First-principles data

MoSrF6 (P312)
functional: BEEF-vdW
remark: without LO-TO splitting
highest Γ-point phonon frequency: 576 1/cm

Mn2P (I4/mcm)
functional: r²SCAN
mean atomic volume: 10.6 A^3/atom
lab value: Mn2P (P-62m): volume 12.26 Å³/atom (diffraction)

GaLi3 (Fm-3m)
functional: HSEsol
computed Eg: 0.00 eV

Lu2Pt2Al (Immm)
functional: r²SCAN
lowest zone-center optical phonon frequency (negative if imaginary): 85.15 1/cm

TaW2 (Cmmm)
functional: HSE
remark: without LO-TO splitting
highest Γ-point phonon frequency: 215 1/cm

TeSe2 (R-3m)
functional: rev-vdW-DF2
remark: without LO-TO splitting
highest Γ-point phonon frequency: 214 1/cm

Ta2MoWS8 (P1)
functional: HSE06+D3(BJ)
remark: doubtful: the cells may differ in a second way, such as a distortion that only some of them made, so their differences needn't come from the stated change
ΔE_mix vs. Cm TaWS4 and Cm TaMoS4: -6.438 meV per atom

MoYN3 (Ama2)
functional: r2SCAN+rVV10
mean atomic volume: 14.5 A^3/atom

NbTaSi3C5 (P3m1)
functional: HSE
elastic stiffness c44: 71.31 GPa
isotropic Poisson ratio (VRH): 0.276
longitudinal wave velocity of the polycrystalline aggregate: 7.899 km/s
S-wave velocity of the polycrystalline material: 4.393 km/s
Debye characteristic temperature from elastic data: 639.0 K

PbBi2SnO6 (R3)
functional: HLE17
effective mass of electrons: 1.07 m0

MgCu2Ga (P4/mmm), +2.4% shear strain between [100] and [001]
functional: GGA-PBEsol
lowest zone-center optical phonon frequency (negative if imaginary): 85.16 1/cm

LaPdAu2 (R3m)
functional: r²SCAN
lowest zone-center optical phonon frequency (negative if imaginary): 34.14 1/cm

In2LuBa (P4/mmm)
functional: HSE
enthalpy of formation: -0.48 eV atom⁻¹

BaHOBr (P63mc)
functional: GGA-PBEsol
lowest zone-center optical phonon frequency (negative if imaginary): 19.46 1/cm
one-third of the trace of the high-frequency dielectric tensor: 3.115
polarization-averaged long-wavelength refractive index: 1.765
double refraction (ne − no): 0.001

Au2TaMg (Pmmm)
functional: MS-B86bl
enthalpy of formation: -0.34 eV atom⁻¹

TiHf3CN2 (I4mm)
functional: r2SCAN+rVV10
mean atomic volume: 12.9 A^3/atom